Computed values

crystal & space group & system & functional & remark & result & observed \\
\hline
PdPtGe2 & Pmc21 & - & r²SCAN & - & density of states at the Fermi energy 0.272 states/eV per atom & - \\
Al₃AsP₂ & #156 & -2.4% biaxial strain in the (0001) plane, other dimensions held & PW91 & - & ΔE vs. the undeformed cell 15.89 meV per atom; mean in-plane stress (negative in compression) -5.136 GPa & - \\
Al₅As₄InN₂ & #25 & - & SevenNet-l3i5 (machine-learned potential) & doubtful: it relaxed to a cell whose proportions differ from the given one's by over 8% & average volume per atom 19.0 Å3/atom & - \\
BiI & P63/mmc & - & PBE+D3(BJ) & - & density 6.103 g/cm³; average nearest-neighbor distance 3.225 Å; a 5.720 Å; lattice parameter c 6.450 Å; minimum nearest-neighbour distance for Bi 3.225 Å & - \\
fluorite O₂Ti & - & - & GGA-PBE & - & average volume per atom 9.4 Å3/atom & O2Ti (P42/mnm): volume = 10.40 Å³/atom (diffraction) \\
NaPt₄Sb₂ & #166 & - & GGA-PBEsol & doubtful & average DOS within approximately ±0.2 eV of the Fermi level 0.513 states/eV per atom & - \\
Sn5Ge3 & P-43m & +2.4% biaxial strain in the (001) plane, other dimensions held & GGA-PBEsol & - & calculated bandgap energy 0.00 eV & - \\
InO₄ScZn & #160 & +2.25% biaxial strain in the (11-20) plane & GGA-PBEsol & - & average volume per atom 12.9 Å3/atom & - \\
O₃PbZr & #38 & -2% uniaxial strain along [010] & PET-OMat-S (machine-learned potential) & - & average volume per atom 14.9 Å3/atom & unstrained O3PbZr (Amm2): volume = 14.36 Å³/atom (diffraction) \\
AsFeMn & #189 & +2% biaxial strain in the (0001) plane & GGA-PBEsol & - & average DOS within approximately ±0.2 eV of the Fermi level 0.603 states/eV per atom; degree of spin polarisation around EF -57.14 %; max. atomic spin moment ms 2.941 μ_B & unstrained AsFeMn (P4/nmm): ordered moment = 3.6 μB (for Mn, neutron diffraction) \\
Ge₂SSe₃ & #5 & +1.6% uniaxial strain along [001] & GGA-PBE & - & average volume per atom 29.0 Å3/atom & - \\
IK & #221 & +0.8% biaxial strain in the (110) plane & DFT-LDA & doubtful & hole conductivity effective mass (directional harmonic mean) 0.768 m_e & - \\
GeMg₄O₈Sn & #156 & - & SevenNet-0 (machine-learned potential) & - & ΔEf -2.21 eV per atom & - \\
monoclinic HfO₂ & #14 & -2% biaxial strain in the (001) plane & GGA-PBE & - & longest Hf bond length in the first coordination shell 2.285 Å; strain component in the direction normal to (001) 1.925 % & - \\
Fe₃NiPdPt & #38 & - & SevenNet-0 (machine-learned potential) & - & ΔEf -0.05 eV per atom & - \\
C₂HfSi & #186 & - & GGA-PBEsol & - & calculated minimum direct band gap 1.002 eV & - \\
C₄Nb₃Ta₂Ti₃ & #156 & +3.6% biaxial strain in the (0001) plane & GGA-PBEsol & - & average DOS within approximately ±0.4 eV of the Fermi level 0.771 states/eV per atom; ΔE vs. the undeformed cell 48.38 meV per atom; mean in-plane stress (negative in compression) 14.88 GPa & - \\
GePb3 & P2/m & - & DFT-LDA & - & mean distance d_avg of the 4 nearest atoms from the Pb site 3.245 Å & - \\
AlGaPSb & #25 & +2.25% shear strain between [010] and [001] & GGA-PBEsol & doubtful: the gap is so narrow that the bands may be inverted & hole conductivity effective mass (directional harmonic mean) 0.152 m_e & - \\
CHf₃N₂ & #12 & C2/m order with 39% unlike pairs & PET-OMAD-S (machine-learned potential) & - & ΔEf -1.69 eV per atom & - \\
LaO₄Ta & #115 & on the lattice of YTaO4 & HSE06@PBE & - & calculated bandgap energy 3.30 eV & - \\
HfO₈TiW₂ & #6 & -1% uniaxial strain along [010] & PET-OMat-S (machine-learned potential) & doubtful: it relaxed to a cell whose proportions differ from the given one's by over 8% & average volume per atom 12.0 Å3/atom & - \\
MoN₂Ta & #187 & at 4 GPa & DFT-LDA & - & average DOS within approximately ±0.2 eV of the Fermi level 0.394 states/eV per atom & - \\
L12 FeNi₃ & - & - & GGA-PBE & - & average DOS within approximately ±0.2 eV of the Fermi level 0.732 states/eV per atom; degree of spin polarisation around EF -57.74 %; max. atomic spin moment ms 2.825 μ_B & ordered moment = 2.97 μB (Cu3Au type, for Fe, ordered, neutron diffraction) \\
h-NSc & - & - & GGA-PBEsol & - & bulk modulus B 172 GPa & NSc (Fm-3m): bulk modulus = 221 GPa (powder, synchrotron XRD in a diamond anvil cell to 53.9 GPa) \\
Co2GeSi & P21 & +3% shear strain between [001] and [010] & PET-OMat-S (machine-learned potential) & - & ΔE vs. the undeformed cell 3.270 meV per atom; shearing stress 2.972 GPa & - \\
TiZrCN & P4/mmm & -1.5% uniaxial strain along [100] & GGA-PBEsol & - & average volume per atom 11.0 Å3/atom & - \\
B₃GaP₄ & #8 & - & GGA-PBEsol & - & ΔEf -0.26 eV per atom & - \\
AlInO₃ & #160 & -0.8% uniaxial strain along [0001] & GGA-PBE & without LO-TO splitting & highest optical phonon frequency at Γ 639 cm-1 & - \\
CrO₃S₆W₂ & #65 & - & GGA-PBEsol & - & average DOS within approximately ±0.4 eV of the Fermi level 0.416 states/eV per atom; degree of spin polarisation around EF 30.48 % & - \\
O₈Si₃W & #5 & -2% uniaxial strain along [001] & GGA-PBEsol & - & calculated minimum direct band gap 1.393 eV & - \\
alpha-Ti & P63/mmc & +1.5% uniaxial strain along [1-100] & GFN1-xTB (tight binding) & - & ΔE vs. the undeformed cell 2.506 meV per atom; uniaxial normal stress (compression negative) 2.449 GPa & - \\